Calculated properties

Within vdW-DF2, C$_{16}$H$_2$Br$_2$F$_{10}$N$_4$ in P-1 is found to have a volume of 12.6 Å³ per atom. Experiment gives it a volume of 12.45 Å³/atom (100 K, diffraction).